ordered Mg₀.₂₅Zn₀.₇₅Se in P3m1 by DFT-PBEsol → ρ_calc 4.787 g/cm^3, mean nearest-neighbour distance 2.453 Å, a-axis length 4.027 Å, cell parameter along the c axis 13.25 Å, mean distance between the selenium site and the 4 closest atoms 2.473 Å
LiMoN₂ in R3̄m by DFT (r2SCAN) → ρ_calc 5.646 g/cm^3, mean nearest-neighbour distance 2.100 Å, a-axis length 2.952 Å, cell parameter along the c axis 15.31 Å, mean distance between the nitrogen site and the 6 closest atoms 2.130 Å
WC-type MoN in P-6m2 by DFT (r2SCAN) → ρ_calc 9.026 g/cm^3, mean nearest-neighbour distance 2.182 Å, a-axis length 2.865 Å, cell parameter along the c axis 2.846 Å, min. NN distance for Mo 2.182 Å; vs expt.: a = 2.87, c = 2.81 Å (Bh); MoN (phase not stated): density = 9180 kg/m³
simple cubic elemental tin by DFT-PBEsol → ρ_calc 7.045 g/cm^3, mean nearest-neighbour distance 3.036 Å, a-axis length 3.036 Å, mean distance between the tin site and the 6 closest atoms 3.036 Å; vs expt.: Sn (white tin (tetragonal), I41/amd): density = 7.31 g/cm³
luzonite-type In₀.₂₅Ga₀.₇₅As, +2.4% biaxial strain in the (001) plane by DFT-PBEsol → ρ_calc 5.271 g/cm^3, mean nearest-neighbour distance 2.502 Å, shortest center-to-vertex distance in the As coordination polyhedron 2.485 Å, longest As bond length in the first coordination shell 2.612 Å, (001) out-of-plane strain -2.311 %
LaLuAl₂O₆ in P4/mmm by DFT-PBE → ρ_calc 7.359 g/cm^3, mean nearest-neighbour distance 2.010 Å, a-axis length 3.741 Å, cell parameter along the c axis 7.478 Å, mean distance between the lutetium site and the 12 closest atoms 2.611 Å
trilithium arsenide (Li₃As) in Fm3̄m by DFT-PBEsol → ρ_calc 2.832 g/cm^3, mean nearest-neighbour distance 2.632 Å, a-axis length 6.078 Å, mean distance between the arsenic site and the 8 closest atoms 2.632 Å; vs expt.: a = 6.214 Å (powder X-ray diffraction); Li3As (hexagonal, P63/mmc): density = 2.42 g/cm³ (calculated density)
Cu₂SnPd in P6̄m2 by DFT-PBE → ρ_calc 8.401 g/cm^3, mean nearest-neighbour distance 2.523 Å, a-axis length 4.051 Å, cell parameter along the c axis 4.898 Å, mean distance between the palladium site and the 6 closest atoms 2.630 Å
Ba₂LiAlO₄ in P4/mmm by DFT-PBEsol → ρ_calc 5.238 g/cm^3, mean nearest-neighbour distance 2.064 Å, a-axis length 3.924 Å, cell parameter along the c axis 7.670 Å, mean distance between the aluminum site and the 6 closest atoms 1.998 Å
cubic gallium(III) antimonide, -1% biaxial strain in the (001) plane by DFT-PBEsol → ρ_calc 5.634 g/cm^3, mean nearest-neighbour distance 2.637 Å, shortest center-to-vertex distance in the Sb coordination polyhedron 2.637 Å, longest Sb bond length in the first coordination shell 2.637 Å, (001) out-of-plane strain 0.916 %; vs expt.: unstrained GaSb (zincblende, F-43m): density = 5610 kg/m³ (298 K)
TiW₂ in I4/mmm by DFT-PBEsol → ρ_calc 14.73 g/cm^3, mean nearest-neighbour distance 2.699 Å, a-axis length 3.140 Å, cell parameter along the c axis 9.500 Å, mean distance between the titanium site and the 8 closest atoms 2.757 Å
EuGa₂ in P6/mmm by DFT-PBEsol → ρ_calc 7.459 g/cm^3, mean nearest-neighbour distance 2.747 Å, a-axis length 4.368 Å, cell parameter along the c axis 3.926 Å, mean distance between the europium site and the 12 closest atoms 3.196 Å; vs expt.: a = 4.345, c = 4.52 Å (AlB2 type)
rock-salt muriate of potash in Fm3̄m by DFT-PBEsol → ρ_calc 2.030 g/cm^3, mean nearest-neighbour distance 3.124 Å, a-axis length 6.249 Å, mean distance between the potassium site and the 6 closest atoms 3.124 Å; vs expt.: density = 2 g/cm³ (sylvite, specific gravity), a = 6.293 Å (fcc, 298 K)
InNi₂BiSb₂ in R3m by DFT-PBE → ρ_calc 8.452 g/cm^3, mean nearest-neighbour distance 2.675 Å, a-axis length 4.311 Å, cell parameter along the c axis 25.08 Å, first-shell ⟨d⟩ at the Ni site 2.748 Å
Ga₃AlAs₃P in Pm by DFT-PBEsol → ρ_calc 4.628 g/cm^3, mean nearest-neighbour distance 2.408 Å, a-axis length 6.865 Å, lattice constant b 3.970 Å, cell parameter along the c axis 6.867 Å, conventional unit cell angle β 109.4 °
Ir₂NiCu in I4/mmm by DFT-PBE → ρ_calc 16.09 g/cm^3, mean nearest-neighbour distance 2.626 Å, a-axis length 3.795 Å, cell parameter along the c axis 7.259 Å, mean distance between the iridium site and the 12 closest atoms 2.645 Å
Sr₂ZrTaO₆ in P4/mmm by DFT (r2SCAN) → ρ_calc 6.574 g/cm^3, mean nearest-neighbour distance 2.193 Å, a-axis length 5.791 Å, cell parameter along the c axis 4.093 Å, mean distance between the strontium site and the 12 closest atoms 2.895 Å
ordered ZrSe₀.₅Te₁.₅ in P3m1 by rev-vdW-DF2 → ρ_calc 6.102 g/cm^3, mean nearest-neighbour distance 2.850 Å, a-axis length 3.847 Å, cell parameter along the c axis 13.68 Å, mean distance between the zirconium site and the 6 closest atoms 2.871 Å
FeCoMn₂B₄ in Pm by DFT (LDA) → ρ_calc 7.287 g/cm^3, mean nearest-neighbour distance 1.942 Å, a-axis length 3.955 Å, lattice constant b 2.970 Å, cell parameter along the c axis 5.197 Å, conventional unit cell angle β 90.36 °
GdGa₂AlO₆ in R3 by DFT-PBEsol → ρ_calc 6.739 g/cm^3, mean nearest-neighbour distance 1.946 Å, a-axis length 5.142 Å, cell parameter along the c axis 13.55 Å, mean distance between the gadolinium site and the 6 closest atoms 2.338 Å
GaAlNAs in Pm by DFT-PBE → ρ_calc 4.652 g/cm^3, mean nearest-neighbour distance 2.107 Å
AlSb₂AsTe₅ in P3m1 by rev-vdW-DF2 → ρ_calc 6.141 g/cm^3, mean nearest-neighbour distance 2.970 Å, a-axis length 4.248 Å, cell parameter along the c axis 17.01 Å, mean distance between the arsenic site and the 6 closest atoms 2.972 Å
Zr₄Co₇Ge₆ in Im3̄m, -3% uniaxial strain along [001] by DFT-PBE → ρ_calc 8.333 g/cm^3, mean nearest-neighbour distance 2.493 Å, shortest center-to-vertex distance in the Ge coordination polyhedron 2.393 Å, longest Ge bond length in the first coordination shell 2.878 Å, strain averaged over the two transverse directions 0.893 %
Co₂Cu₃Al₅ in P4/mmm by DFT-PBE → ρ_calc 5.811 g/cm^3, mean nearest-neighbour distance 2.520 Å, a-axis length 2.887 Å, cell parameter along the c axis 15.20 Å, mean distance between the cobalt site and the 14 closest atoms 2.654 Å